First-principles data

We ran SevenNet-0 (machine-learned potential) on FeNi7 [Fm-3m] (remark: without LO-TO splitting) and found that its highest zone-center phonon is 327 cm⁻¹.
When Hg4ZnSSe4 [R3m] is calculated with PBE0, the calculated band gap is 0.71 eV.
Experiment gives unstrained Bi2Te3 (rhombohedral, R-3m) a highest zone-centre phonon of 133 cm⁻¹ (300 K, Raman). We ran rev-vdW-DF2 on rhombohedral dibismuth tritelluride (uniaxially strained by -1.5% along [11-20]) (remark: without LO-TO splitting) and found that its highest zone-center phonon is 140 cm⁻¹.
When RaTe3 [P-421m] is calculated with PBEsol, the bulk modulus is 32 GPa.
We ran LDA on PbSi5C6 [P-4m2] and found that its calculated smallest direct gap is 0.871 eV.
We ran SevenNet-0 (machine-learned potential) on KBaBO3 [C2/m] and found that its formation energy is -2.52 eV per atom.
When GaSCl [P21/m] (cell parameters taken from AlSCl) is calculated with HSE06+D3, the lowest optical phonon at the zone centre (negative if imaginary) is 59.96 cm⁻¹.
We ran HISS on SrNiAuCd [R3m] (+4.5% biaxial strain in the (11-20) plane) and found that its lowest optical phonon at the zone centre (negative if imaginary) is 59.22 cm⁻¹.
We ran PET-OMat-S (machine-learned potential) on InAl3NSb3 [R3m] (remark: doubtful: the cell is unstable against strain in DFT) and found that its elastic constant C44 is 23.38 GPa, its Poisson's ratio (Hill average) is 0.313, its longitudinal speed of sound in a polycrystal is 4.278 km/s, its transverse speed of sound in a polycrystal is 2.233 km/s and its elastic Debye temperature is 253.8 K.
We ran r2SCAN on K2MgSnSe4 [I-4] (remark: without LO-TO splitting) and found that its highest zone-center phonon is 302 cm⁻¹.
We ran HSE06 on barium yttrium tantalate [C2/m] and found that its mean distance from the Y site to its 6 nearest neighbours is 2.238 Å.
When wurtzite-derived zinc silicon nitride is calculated with r2SCAN (remark: without LO-TO splitting), the highest zone-center phonon is 946 cm⁻¹.
When SrMgCu2Si2 [P-3m1] is calculated with PBEsol, the bulk modulus is 77 GPa.
Experimentally, KMgBi (P4/nmm) has a band gap of 0.02 eV (single crystal, 5.2 K, scanning tunnelling spectroscopy). When KMgBi [P4/nmm] is calculated with GLLB-SC, the calculated smallest direct gap is 1.668 eV.
When AuCd5 [P-62m] is calculated with PBEsol (remark: without LO-TO splitting), the highest zone-center phonon is 154 cm⁻¹.
We ran r2SCAN on ScAl4As5 [I-4] and found that its volume is 24.0 Å³ per atom.
As measured, BAs (zincblende, F-43m) at ambient pressure has a refractive index of 3.29 (298 K). When c-boron monoarsenide (external pressure of 12 GPa) is calculated with r2SCAN, the mean electronic relative permittivity is 9.083, the long-wavelength refractive index (mean over directions) is 3.014 and the birefringence (extraordinary less ordinary index) is 0.000.
When MgCoMn3O8 [P63mc] is calculated with BEEF-vdW (remark: not the ground state), the volume is 10.5 Å³ per atom.
We ran rev-vdW-DF2 on lead monosulfide [R-3m] (cell parameters taken from HgS) and found that its density of states within about 0.4 eV of the Fermi level is 0.045 states/eV per atom and its highest zone-centre vibration of the computed cell is 256.3 cm⁻¹.
When FrAgS [Cmcm] is calculated with r²SCAN+rVV10, the calculated smallest direct gap is 2.062 eV.
We ran r2SCAN on TiNbAl [P63/mmc] and found that its resistivity times mean free path, ρλ (along c) is 14.44 10⁻¹⁶ Ω m².
When Cd3Zn3SeTe5 [P3m1] (external pressure of 1 GPa) is calculated with Stillinger-Weber (force field), the lowest optical phonon at the zone centre (negative if imaginary) is 27.42 cm⁻¹.
We ran PBEsol on LuYO3 [P21/m] and found that its elastic Debye temperature is 326.2 K.
When WNb2C3 [Amm2] is calculated with WC, the density of states within about 0.2 eV of the Fermi level is 0.627 states/eV per atom.
In the lab, Cs2AgBiCl6 (Fm-3m) shows a = 10.793 Å (cubic double perovskite, single crystal, 298 K, single-crystal X-ray diffraction). When Cs2AgBiCl6 double perovskite [Fm-3m] is calculated with r2SCAN, the lattice constant a is 10.81 Å, the density is 4.177 g/cm³, the mean distance to the nearest neighbour is 2.925 Å, the shortest distance from Cs to its first shell of neighbours is 3.824 Å and the longest distance from Cs to its first shell of neighbours is 3.824 Å.
We ran HSE06 on MgB2GeO6 [R-3] and found that its calculated smallest direct gap is 6.781 eV.
We ran HSE06 on TiWS2Te2 [P-6m2] (uniaxially strained by -2% along [11-20]) (remark: doubtful: the cells may be in different spin or electronic states, so their differences needn't come from the stated change) and found that its magnetic moment is 0.02 μB per atom.
In the lab, In2Ge2O7 (C2/m) shows a band gap of 4.43 eV. We ran r²SCAN+D3(BJ)-ATM on pyrochlore indium digermanate and found that its calculated band gap is 2.12 eV.
We ran HSE06 on Zn3MoO6 [R-3] and found that its formation energy is -1.56 eV per atom.
When ZnSc4P4S [R3m] is calculated with vdW-DF-C09, the electron effective mass is 3.51 electron masses.
We ran r2SCAN on TiCuB [Cmcm] and found that its calculated band gap is 0.00 eV.
When Cs2Ni4Se3S [Amm2] is calculated with PBEsol, the formation energy is -0.58 eV per atom.